First-principles data

We ran HSE06 on AgIn<sub>2</sub>S<sub>3</sub>I [#8] and found that its cell volume per atom is 29 Å^3/atom.
When cadmium thioaluminate (CdAl<sub>2</sub>S<sub>4</sub>) [#166] is calculated with LDA, the E<sub>form</sub> is -1.0 eV/atom.
When ordered Cd<sub>0.5</sub>Mg<sub>0.5</sub>S [#31] (uniaxial strain ε = -2.4% along [001]) is calculated with PBEsol, the theoretical VBM–CBM gap is 2.0 eV.
When intermetallic Cd<sub>2</sub>AuZn<sub>3</sub> [#166] is calculated with MACE-MPA-0 (machine-learned potential), the second-order elastic constant C<sub>44</sub> is 28.71 GPa, the Hill-averaged Poisson ratio is 0.360, the v<sub>L</sub> (polycrystal) is 3.259 km s⁻¹, the S-wave velocity of the polycrystalline material is 1.525 km s⁻¹ and the θ<sub>D</sub> from the mean sound velocity is 196.8 K.
When lanthanum iron fluoride (LaFeF<sub>6</sub>) [#225] (+0.8% (110) biaxial strain) is calculated with HSE06, the largest atomic spin magnetic moment is 4.293 Bohr magnetons, the E(ε) − E(0) is 0.927 meV/atom and the average in-plane normal stress (+ tensile, − compressive) is 0.948 GPa.
When ε-FeSi-type nickel monosilicide is calculated with WC, the theoretical VBM–CBM gap is 0.0 eV. When NiSi (Pnma) is measured, the band gap is 0 eV (a metal, no gap).
When tin magnesium oxide (Sn<sub>3</sub>MgO<sub>4</sub>) [#38] (+4.5% [010]/[100] shear strain) is calculated with r2SCAN+rVV10, the average nearest-neighbor distance is 2.090 Å, the shortest Sn nearest-neighbour distance is 2.183 Å and the maximum first-shell bond length around tin is 2.230 Å.
When BaMg2InGa [I4mm] is calculated with HSE06, the E<sub>form</sub> is -0.4 eV/atom.
When Y3Hg2Ga [P4/mmm] (on the lattice of Y3Au2Ga) is calculated with rev-vdW-DF2, the N(E) within ~0.2 eV of E<sub>F</sub> is 0.959 states/eV per atom.
When NbRh4Al5 [P4/mmm] is calculated with BEEF-vdW, the N(E) within ~0.2 eV of E<sub>F</sub> is 0.331 states/eV per atom.
We ran LDA on BaCaO2 [P63/mmc] and found that its theoretical VBM–CBM gap is 2.7 eV.
When TaV2C3 [P4/nmm] is calculated with LDA, the N(E) within ~0.4 eV of E<sub>F</sub> is 0.519 states/eV per atom.
We ran AM05 on bismuth oxyselenide (Bi<sub>2</sub>O<sub>2</sub>Se) [#139] (uniaxial strain ε = +1% along [100]) and found that its cell volume per atom is 18 Å^3/atom. When unstrained Bi2O2Se (I4/mmm) is measured, the volume is 18.49 Å³/atom (diffraction).
We ran HSE06 on lanthanum bismuth aluminum oxide (LaBiAl<sub>2</sub>O<sub>6</sub>) [#44] (uniaxial strain ∥ [100]: +3%, transverse dimensions constant) and found that its average nearest-neighbor distance is 1.982 Å, its shortest Bi nearest-neighbour distance is 2.324 Å and its maximum first-shell bond length around bismuth is 3.093 Å.
When rubidium aluminum indium iodide (RbAlIn<sub>2</sub>I<sub>6</sub>) [#146] is calculated with r2SCAN, the softest optical mode frequency at q = 0 (negative if unstable) is 24.56 1/cm, the ⟨ε<sub>∞</sub>⟩ is 4.243 and the isotropically averaged refractive index n(λ → ∞) is 2.060.
When barium magnesium telluride (BaMg<sub>3</sub>Te<sub>4</sub>) [#221] is calculated with LDA (VWN) (remark: doubtful: it includes the strain energy of another functional's geometry), the ΔH<sub>mix</sub> relative to BaTe (Fm-3m) and MgTe (Fm-3m) is 223.4 meV/atom.
When nickel orthosilicate (Ni<sub>2</sub>SiO<sub>4</sub>) [#227] (+1.6% (110) biaxial strain) is calculated with LDA, the largest atomic spin magnetic moment is 1.565 Bohr magnetons. Experiment gives Ni2SiO4 (Pnma) an ordered moment of 2.08 μB (for Ni, the larger of two sites' moments, at 2 K, by neutron diffraction, on a powder).
We ran r2SCAN on intermetallic W<sub>4</sub>Ag [#87] and found that its E<sub>form</sub> is 0.5 eV/atom.
We ran rVV10 on Ti<sub>3</sub>S<sub>3</sub>SeTe<sub>2</sub> [#157] and found that its softest optical mode frequency at q = 0 (negative if unstable) is 94.80 1/cm.
When Ag<sub>2</sub>Bi<sub>2</sub>SeTe<sub>3</sub> [#12] is calculated with PBEsol, the E<sub>form</sub> is -0.1 eV/atom.
We ran PBEsol on lanthanum ditelluride (LaTe<sub>2</sub>) [#12] (uniaxial strain ε = +1.5% along [100]) and found that its cell volume per atom is 36 Å^3/atom. In the lab, unstrained LaTe2 (P4/nmm) shows a volume of 31.74 Å³/atom (diffraction).
When ruthenium aluminide (RuAl) [#198] is calculated with vdW-DF3-opt1, the cell volume per atom is 14 Å^3/atom. As measured, RuAl (Pm-3m) has a volume of 13.39 Å³/atom (diffraction).
When Mg3NSb [Pm-3m] is calculated with PBEsol (remark: without LO-TO splitting), the highest Γ-point phonon frequency is 452 1/cm.
We ran r2SCAN on intermetallic Ti<sub>4</sub>Ru [#87] and found that its D<sub>calc</sub> is 6.065 g cm⁻³, its average nearest-neighbor distance is 2.628 Å, its a-axis length is 7.206 Å, its c-axis lattice parameter is 3.085 Å and its average distance from the Ti site to its 12 nearest neighbors is 2.876 Å.
We ran DD-r2SCANH on Cs<sub>3</sub>TaS<sub>2</sub>Se<sub>2</sub> [#42] (-1% (001) biaxial strain) and found that its theoretical minimum direct energy gap is 4.577 eV.
We ran PET-OMat-S (machine-learned potential) on intermetallic Zr<sub>2</sub>Ir [#140] (+3% [100]/[001] shear strain) and found that its E(ε) − E(0) is 2.309 meV/atom and its stress in shear is 1.240 GPa.
When cesium indium chloride (CsInCl<sub>2</sub>) [#166] (at the lattice parameters of CsInBr<sub>2</sub>) is calculated with M06-SX, the theoretical VBM–CBM gap is 3.9 eV.
When intermetallic BaSrAuAg [#216] is calculated with LDA, the N(E) within ~0.2 eV of E<sub>F</sub> is 0.686 states/eV per atom and the average band velocity magnitude at E<sub>F</sub> is 5.285 10⁵ m/s.
We ran r2SCAN on barium calcium oxide (Ba<sub>2</sub>CaO<sub>3</sub>) [#15] (+1.2% [001]/[010] shear strain) and found that its E(ε) − E(0) is 0.231 meV/atom and its stress in shear is 0.306 GPa.
When hafnium cobalt boride (HfCo<sub>3</sub>B) [#221] is calculated with HSE06, the cell volume per atom is 11 Å^3/atom.
We ran r2SCAN on ilmenite-type ZnTiO3 [R-3] (+1.2% biaxial strain in the (0001) plane) (remark: without LO-TO splitting) and found that its highest Γ-point phonon frequency is 689 1/cm.
We ran vdW-DF-cx on Hg<sub>2</sub>SnGeAsP<sub>3</sub> [#1] (remark: doubtful: it includes the strain energy of another functional's geometry) and found that its ΔH<sub>mix</sub> relative to Hg<sub>2</sub>SnGeP<sub>4</sub> (I-4) and Hg<sub>2</sub>SnGeAs<sub>4</sub> (I-4) is 2.280 meV/atom.